Calculations on tetragonal Y₄FeAs₄O (space group I4mm) with r²SCAN+rVV10 (remark: the magnetic order is undecided) yield a magnetic moment per atom of 0.00 μB per atom.
Calculations on rhombohedral Sb(TeO₃)Cl (space group R32) with r2SCAN meta-GGA yield a density ρ of 4.39 g/cc, an energy relative to the most stable decomposition products of 79 meV per atom and a crystal binding energy relative to isolated atoms of 3.56 eV per atom.
With r²SCAN+U+rVV10, we obtain for monoclinic Bi₂NiHfO₆ (space group P2₁/c) a maximum atomic magnetic moment μ_max of 1.72 μB, a spontaneous magnetization of 0.00 T and a magnetic energy difference ΔE = E_other − E_FM (lowest-energy other order) of -2 meV per magnetic atom.
Calculations on a (331) slab of CaF2-type cobalt disilicide (spin-unpolarized) with r2SCAN meta-GGA yield a surface energy per unit area of 1.88 J m-2.
With r2SCAN meta-GGA, we obtain for orthorhombic Ra₂SiO₄ (space group Pnma) a modulus of elasticity in shear of 37 GPa and a Young's modulus of 95 GPa.
Calculations on cubic InSbO₃ (space group P4̄3m) with r²SCAN+rVV10 yield a magnetic moment per atom of 0.00 μB per atom.
Calculations on cubic LiBa₂BrO₆ (space group Fm3̄m) with HSE06 hybrid DFT yield a computed direct gap E_g^dir of 2.52 eV.
In experiments on V2O3 (R-3c), the volume is 9.91 Å³/atom (diffraction). With r²SCAN+U, we obtain for orthorhombic V₂O₃ (vanadium sesquioxide) (space group Pbca) a volume per atom of 10.0 Å³/atom.
With r2SCAN meta-GGA, we obtain for trigonal Li₄NiCuN₂ (space group P3̄m1) a modulus of elasticity in shear of 45 GPa and a Young's modulus of 115 GPa.
Calculations on orthorhombic BeCoAlO₄ (space group Pnma) with r²SCAN+U yield a volume per atom of 8.1 Å³/atom.
With r2SCAN meta-GGA, we obtain for orthorhombic CaIrTe₃ (space group Cmcm) (spin-unpolarized) a volume per atom of 26.0 Å³/atom.
With r²SCAN+U, we obtain for orthorhombic CaVO₃ (space group Pnma) a bulk modulus of 186 GPa.
Calculations on orthorhombic YSe₂F (space group Imma) with r²SCAN+rVV10 yield a volume per atom of 22.9 Å³/atom.
In the lab, V2O5 (Pmmn) shows an optical gap of 2.31 eV (powder, diffuse reflectance). Calculations on monoclinic V₂O₅ (vanadium pentoxide) (space group C2/m) with HSE06 hybrid DFT yield a computed energy band gap of 1.65 eV.
Calculations on tetragonal Cs₄(OCN)Cl₃ (space group I4mm) with diffusion Monte Carlo on cohesion (with LDA's fixed nodes, against r²SCAN) yield a diffusion Monte Carlo correction to the cohesive energy of 0.06 eV per atom.
Calculations on a (101) slab of monoclinic LiHg₂Ni₄AlO₈ (space group P2/m) with r²SCAN+U (remark: may be polar) yield a surface energy per unit area of 0.89 J m-2.